PBEsol run on cubic W2VNb (space group F-43m, cubic) finished: cell volume per atom = 15.4 Å^3/atom
r2SCAN run on BaCdOSe (space group P63mc) finished: cell volume per atom = 25.5 Å^3/atom
PBEsol run on rhombohedral AlScPAs (space group R3m, rhombohedral), +0.5% biaxial strain in the (11-20) plane finished: cell volume per atom = 24.2 Å^3/atom
rSCAN run on cubic VFe (space group Pm-3m, cubic) (remark: doubtful) finished: cell volume per atom = 12.6 Å^3/atom [experiment: volume 12.32 Å³/atom (diffraction)]
r2SCAN+rVV10+SOC run on tetragonal PdCr2 (space group P4/nmm, tetragonal), at 2 GPa finished: cell volume per atom = 12.4 Å^3/atom
PET-OMat-S (machine-learned potential) run on tetragonal Pd2Nb3 (space group I4/mmm, tetragonal) finished: cell volume per atom = 16.9 Å^3/atom
SevenNet-l3i5 (machine-learned potential) run on half-Heusler lithium zinc phosphide, -2% biaxial strain in the (111) plane finished: cell volume per atom = 15.5 Å^3/atom [experiment: unstrained LiZnP (F-43m): volume 16.08 Å³/atom (diffraction)]
PBEsol run on tetragonal NbV2ZrN4 (space group P4/mmm, tetragonal) (remark: not the ground state) finished: cell volume per atom = 10.0 Å^3/atom
r2SCAN run on rhombohedral MgMnC2O6 (space group R-3, rhombohedral) finished: cell volume per atom = 9.7 Å^3/atom
HSE06 run on AlB2-type zirconium boride finished: cell volume per atom = 10.2 Å^3/atom [experiment: volume 10.18 Å³/atom (diffraction)]
LDA run on orthorhombic Mg5S3SeTe (space group Imm2, orthorhombic) finished: cell volume per atom = 24.9 Å^3/atom
HSE06 run on orthorhombic AuBiOSe (space group Cmme, orthorhombic) finished: cell volume per atom = 19.5 Å^3/atom
HSE06 run on monoclinic Zn4BeSe2Te3 (space group Cm, monoclinic) finished: cell volume per atom = 25.2 Å^3/atom
HSE06 run on chalcopyrite InAuTe2 finished: cell volume per atom = 33.2 Å^3/atom
BEEF-vdW run on Sc9Hf2Zr (space group Immm) finished: cell volume per atom = 23.5 Å^3/atom
PBEsol run on LaMoN3 (space group Cmcm) finished: cell volume per atom = 14.8 Å^3/atom